First-principles data

## BiSb5Ni6 in R32
DFT-PBE results
volume per atom: 18.2 Å³ per atom

## Hf1 O4 Zr1 in Pc
DFT-PBEsol results
volume per atom: 11.1 Å³ per atom

## rutile-type IrO2
DFT-PBEsol results
volume per atom: 10.6 Å³ per atom
experiment: volume = 10.68 Å³/atom (diffraction)

## Ge1 Si1 W1 in Cmmm
DFT-PBEsol results
volume per atom: 14.2 Å³ per atom

## Al1 Co1 In1 Mn1 in Imma
PET-OMat-S (machine-learned potential) results
volume per atom: 14.4 Å³ per atom

## C1 Pb1 S1 Si1 in R3m
PET-MAD-S 1.6+D3(BJ) (machine-learned potential) results
volume per atom: 21.7 Å³ per atom

## diamond-cubic Ge in Fd-3m
PET-OMAD-S (machine-learned potential) results
volume per atom: 22.8 Å³ per atom
experiment: volume = 22.63 Å³/atom (diffraction)

## hexagonal Na3Sb in P63/mmc
DFT-PBEsol results
volume per atom: 28.7 Å³ per atom
experiment: volume = 29.48 Å³/atom (diffraction)

## Hf1 O8 Ti1 W2 in Cmmm
DFT-PBEsol results
volume per atom: 11.3 Å³ per atom

## Nb1 O4 W1 in Cmmm
PET-MAD-S 1.6 (machine-learned potential) results
volume per atom: 11.4 Å³ per atom

## Cu4 Sc3 Y1 in Im-3m
DFT-PBE results
volume per atom: 18.3 Å³ per atom

## Bi1 K2 Nb1 O6 in Fm-3m
MACE-MPA-0 (machine-learned potential) results
volume per atom: 14.4 Å³ per atom

## Cd2 Hg3 Te6 Zn1 in P1
MACE-MPA-0 (machine-learned potential) results
volume per atom: 35.6 Å³ per atom

## Ge1 S4 Sn1 in I-4
PBE+D3(BJ) results
remark: doubtful: it relaxed to a cell whose proportions differ from the given one's by over 8%
volume per atom: 24.6 Å³ per atom

## Pd2Pt4Ge3 in Amm2
DFT-PBE results
volume per atom: 15.7 Å³ per atom

## Al1 Ga2 In1 S6 in Cm
PET-MAD-S 1.6+D3(BJ) (machine-learned potential) results
volume per atom: 20.5 Å³ per atom

## double perovskite MgLa2TiO6
SevenNet-0 (machine-learned potential) results
volume per atom: 12.5 Å³ per atom
experiment: volume = 12.10 Å³/atom (diffraction)

## Ag3 Li3 Sn2 in Pmm2
DFT-PBE results
volume per atom: 18.4 Å³ per atom

## Co1 Ni1 Si4 in C2/m
DFT-PBE results
volume per atom: 13.0 Å³ per atom

## half-Heusler TiPtGe
PET-MAD-S 1.6+D3(BJ) (machine-learned potential) results
volume per atom: 17.3 Å³ per atom

## Nb1 P2 Ta1 in Pc
MACE-MPA-0 (machine-learned potential) results
volume per atom: 15.5 Å³ per atom

## Se1 Te1 W1 in C2/m
PBE+D3(BJ) results
volume per atom: 22.1 Å³ per atom

## rocksalt TaC
RPBE results
volume per atom: 11.4 Å³ per atom
experiment: volume = 11.04 Å³/atom (diffraction)

## PdSn in Pnma
PET-MAD-S 1.6 (machine-learned potential) results
volume per atom: 19.6 Å³ per atom
experiment: volume = 18.74 Å³/atom (diffraction)